Computed values

r²SCAN+D3(BJ)-ATM gives gold(III) bromide (P-1) an atomic volume of 31 Å³/atom. In experiments on AuBr3 (P21/c), the volume is 30.66 Å³/atom (diffraction).
PET-OMAD-S+D3(BJ) (machine-learned potential) predicts that Al4As2InSb3 (Cm) (-2% uniaxial deformation along [010]) has an atomic volume of 26 Å³/atom.
PBEsol gives lanthanum niobate (I4_1/a) an atomic volume of 14 Å³/atom. As measured, LaNbO4 (C2/c) has a volume of 13.95 Å³/atom (diffraction).
r2SCAN predicts that Ni5Sn intermetallic (Cmmm) has an atomic volume of 12 Å³/atom.
r2SCAN predicts that TiZrW2N4 (Amm2) has an atomic volume of 10 Å³/atom.
r2SCAN predicts that vanadium oxide (V2O) (P-3m1) has an atomic volume of 10 Å³/atom.
PET-OMat-S (machine-learned potential) gives wurtzite zinc sulfide (P6_3mc) (at 2 GPa) an atomic volume of 20 Å³/atom. In experiments on ZnS (P63mc) at ambient pressure, the volume is 19.81 Å³/atom (diffraction).
SCAN gives barium magnesium selenide (BaMgSe2) (P6_3/mmc) an atomic volume of 27 Å³/atom.